Simulation summary

| compound | symmetry | case | theory | remark | result | measured |
|---|---|---|---|---|---|---|
| Al3As2Bi | P3m1 | - | LDA | - | cell volume per atom 25.0 Å^3/atom | - |
| Ba5 O15 Ta4 | P-3m1, trigonal | - | r2SCAN | - | a-axis length 5.799 Å; unit cell dimension c 11.85 Å; density 7.941 g/cc; avg. NN distance rNN 2.095 Å; shortest bond length from Ba to its first coordination sphere 2.682 Å; d_max from Ba to its first coordination shell 3.012 Å | a = 5.79, c = 11.75 Å (Ba5 O15 Ta4 type) |
| Hf1 Se4 Sn1 | P2/m, monoclinic | - | vdW-DF2 | - | density of states within about 0.2 eV of the Fermi energy 0.359 states/eV per atom | - |
| Hg2 S5 Te2 Zn5 | R3m, rhombohedral | - | PET-OMat-S (machine-learned potential) | - | cell volume per atom 24.7 Å^3/atom | - |
| PtNiSi | P3m1 | +1.2% uniaxial strain along [1-100] | HSE06 | - | calculated band gap Eg 0.00 eV | unstrained PtNiSi (P-62m): band gap 0 eV (metallic, no gap) |
| Al2 Ga1 Hf1 | I4/mmm, tetragonal | - | PBEsol | - | single-crystal elastic constant C13 49.31 GPa; single-crystal elastic constant C33 220.4 GPa; single-crystal elastic constant C44 89.37 GPa; free-carrier plasma energy averaged over all directions 5.035 eV; basal-plane Drude plasma energy ħω_p 5.220 eV; Drude plasma frequency for light polarized along c 4.642 eV | - |
| A15 Mo3Sn | Pm-3n | - | HISS | - | min. optical phonon freq. at Γ (imag. as negative) 111.1 1/cm | - |
| ScPt2Zn3 | P6/mmm | +1% biaxial strain in the (0001) plane, other dimensions held | r2SCAN+D3(BJ) | - | density of states within about 0.2 eV of the Fermi energy 0.531 states/eV per atom; elastic strain energy 3.189 meV per atom; avg. in-plane stress (+ = tension) 3.103 GPa | - |
| Na2 Rb2 S3 Se1 Zr1 | P1, triclinic | - | LDA | - | heat of formation -1.35 eV per atom | - |
| Al5AsSb4 | I-4 | at 1.5 GPa | PBEsol | - | calculated direct band gap 1.530 eV | - |
| Ir1 Nb6 Pt1 | Pm-3, cubic | - | HSE06 | - | density of states within about 0.4 eV of the Fermi energy 0.698 states/eV per atom; G_Hill 107.6 GPa; Young's modulus (Voigt–Reuss–Hill average) 279.9 GPa; maximum zone-centre phonon frequency ω_max of the modelled cell 292.8 1/cm; Nb3Pt–Nb3Ir mixing energy (Pm-3n endmembers as reference) -3.141 meV per atom; Poisson's ratio (Hill) 0.301 | - |
| CdHgZn2Se4 | P3m1 | +6.75% shear strain between [11-20] and [1-100] | PBEsol | - | min. optical phonon freq. at Γ (imag. as negative) 21.19 1/cm | - |
| Al1 Si1 Te3 | C2/m, monoclinic | - | r2SCAN+rVV10 | - | average Al-site bond length (6 nearest neighbors) 2.835 Å | - |
| Ag1 Au4 Hg1 Sc2 Si4 | Imm2, orthorhombic | - | r2SCAN | - | average bond length from Ag to its 14 closest atoms 3.150 Å | - |
| Au1 Mg3 Zn2 | P4/mmm, tetragonal | - | WC | - | density of states within about 0.2 eV of the Fermi energy 0.297 states/eV per atom; free-carrier plasma energy averaged over all directions 8.143 eV; basal-plane Drude plasma energy ħω_p 8.354 eV; Drude plasma frequency for light polarized along c 7.704 eV; bulk resistivity × MFP, directional mean 9.159 10⁻¹⁶ Ω m²; resistivity–mean free path product in the basal plane 8.738 10⁻¹⁶ Ω m² | - |
| F2 Ge1 Pb2 Te2 | P-4m2, tetragonal | keeping the Ba2GeTe2F2 lattice | PBEsol | without LO-TO splitting | ω_max(Γ) 197 1/cm | - |
| C6 Mo1 Si5 | P3m1, trigonal | - | rSCAN | - | density of states within about 0.4 eV of the Fermi energy 0.170 states/eV per atom | - |
| φ-AgIn2 | I4/mcm, tetragonal | biaxial ε∥ = -3%, (110) plane | r2SCAN | - | a-axis length 6.904 Å; unit cell dimension c 5.564 Å; density 8.476 g/cc; avg. NN distance rNN 2.893 Å; shortest bond length from Ag to its first coordination sphere 2.782 Å; d_max from Ag to its first coordination shell 3.010 Å | unstrained AgIn2 (CuAl2 type, I4/mcm): a = 6.883, c = 5.615 Å |
| Sn4GeSeTe4 | R3m | - | HSE06 | - | calculated direct band gap 0.557 eV | - |
| Sn4S7Se | R3m | at 4.5 GPa | PBEsol | without LO-TO splitting | ω_max(Γ) 330 1/cm | - |
| CsLiAg2Br4 | I222 | - | BLYP | - | hole effective mass (harmonic mean over directions) 0.919 m₀; maximum zone-centre phonon frequency ω_max of the modelled cell 284.7 1/cm | - |
| MnP-type PtSi | - | sheared by +2.25% between the [010] and [100] axes | PBEsol | without LO-TO splitting | ω_max(Γ) 405 1/cm | - |
| Hf2RuN3 | Immm | - | r2SCAN | - | density 12.45 g/cc; avg. NN distance rNN 2.212 Å; a-axis length 3.197 Å; b-axis lattice constant 4.501 Å; unit cell dimension c 9.272 Å; average Ru-site bond length (6 nearest neighbors) 2.248 Å | - |
| Ca1 Ir1 Sn1 | P4/nmm, tetragonal | at 1.5 gigapascals | PET-OMAD-S (machine-learned potential) | - | cell volume per atom 21.9 Å^3/atom | - |
| Cu1 P1 S3 | P4_2/mnm, tetragonal | at 6 gigapascals | r2SCAN | - | static relative permittivity 9.2 | - |
| Ba2 Ca1 Eu1 Mg2 | I4/mmm, tetragonal | - | HISS | not the ground state | cell volume per atom 44.6 Å^3/atom | - |
| Al1 Mg1 Sc2 | Fm-3m, cubic | - | AM05 | - | calculated band gap Eg 0.00 eV | - |
| Au3 Sr1 Zn2 | P6/mmm, hexagonal | - | optB88-vdW | - | density of states within about 0.2 eV of the Fermi energy 0.368 states/eV per atom | - |
| Bi1 In4 N1 P2 | P3m1, trigonal | - | HSE06 | doubtful | density of states within about 0.2 eV of the Fermi energy 0.127 states/eV per atom | - |
| Al3 As4 In2 P1 | I-4m2, tetragonal | sheared by +3.6% between the [001] and [100] axes | PBEsol | - | elastic strain energy 4.350 meV per atom; shear stress τ 1.595 GPa | - |
| F1 N1 S1 | P-42_1c, tetragonal | at 1 gigapascals | r2SCAN+D3(BJ) | without LO-TO splitting | ω_max(Γ) 1165 1/cm | - |
| moganite (SiO2) | - | - | r2SCAN | - | a-axis length 13.79 Å; b-axis lattice constant 4.867 Å; unit cell dimension c 8.718 Å; density 2.627 g/cc; avg. NN distance rNN 1.612 Å; lattice parameter β (conventional cell) 128.9 ° | SiO2 (amorphous, fused quartz fiber): density 2.2 g/cm³ |